## stannite Cu2CdSnSe4 (space group I-42m)
HSE06 results
cell volume per atom: 25 Å³ per atom
measured: volume = 24.26 Å³/atom (diffraction)

## copper cadmium scandium sulfide (CuCdScS₃) (space group Cm)
r2SCAN results
cell volume per atom: 22 Å³ per atom

## intermetallic WCoPt (space group Imm2)
OFR2 results
cell volume per atom: 14 Å³ per atom

## Zn₂Si₂Bi₃Sb (space group C2)
PBEsol results
cell volume per atom: 29 Å³ per atom

## GaBP₂ (space group P4̄m2), biaxial ε∥ = +1.2%, (110) plane
rSCAN results
cell volume per atom: 16 Å³ per atom

## La3Bi6SbAs2 (space group C2/m)
PBEsol results
cell volume per atom: 28 Å³ per atom

## cadmium iron silicide (Cd₂Fe₃Si) (space group R3̄m)
PBEsol results
cell volume per atom: 14 Å³ per atom

## pyrochlore Lu₂Hf₂O₇
r2SCAN results
cell volume per atom: 13 Å³ per atom

## Rb₂NbO₃F (space group I4mm)
SevenNet-0 (machine-learned potential) results
cell volume per atom: 17 Å³ per atom

## Cu2ZnGeSeS2Te (space group Cm)
r2SCAN results
cell volume per atom: 21 Å³ per atom

## intermetallic ScReNi₄ (space group F4̄3m)
r²SCAN+rVV10 results
cell volume per atom: 12 Å³ per atom

## ordered BaSe₀.₂₅S₀.₅Te₀.₂₅ (space group Pmmm), +0.5% strain applied along the [001] axis
PBEsol results
cell volume per atom: 35 Å³ per atom

## InGa₅As₃Sb₃ (space group P3m1)
HSE06 results
cell volume per atom: 27 Å³ per atom

## intermetallic CoCuAl (space group I4mm), -1.2% strain applied along the [110] axis
PET-OMat-S (machine-learned potential) results
cell volume per atom: 12 Å³ per atom

## M-YTaO₄ (space group C2/c)
LDA results
cell volume per atom: 12 Å³ per atom
measured: YTaO4 (P2/c): volume = 12.25 Å³/atom (diffraction)

## matlockite-type PbFI
r²SCAN+SOC results
cell volume per atom: 28 Å³ per atom
measured: volume = 26.33 Å³/atom (293 K, diffraction)

## ordered BeZnS₁.₅Se₀.₅ (space group Pm)
PET-OMat-S (machine-learned potential) results
cell volume per atom: 18 Å³ per atom

## copper indium antimonide (Cu₃InSb₂) (space group I4/mmm)
r2SCAN results
cell volume per atom: 20 Å³ per atom

## SrCaSn4Se6 (space group C2/m)
rMS-RPBEl results
cell volume per atom: 29 Å³ per atom

## barium zirconium manganese oxide (Ba₂ZrMnO₆) (space group Fm3̄m)
r2SCAN results
remark: not the ground state
cell volume per atom: 13 Å³ per atom

## Sr₂CdTeO₆ (space group Fm3̄m)
PBEsol results
cell volume per atom: 14 Å³ per atom

## yttrium scandium indium nitride (Y₂Sc₂InN₅) (space group Immm)
HSE06 results
cell volume per atom: 13 Å³ per atom

## B₂Al₄P₅As (space group P3m1), biaxial ε∥ = +1.5%, (0001) plane
r2SCAN results
cell volume per atom: 18 Å³ per atom

## intermetallic BaLa₂Zn₂ (space group Cmmm)
HSE06 results
cell volume per atom: 34 Å³ per atom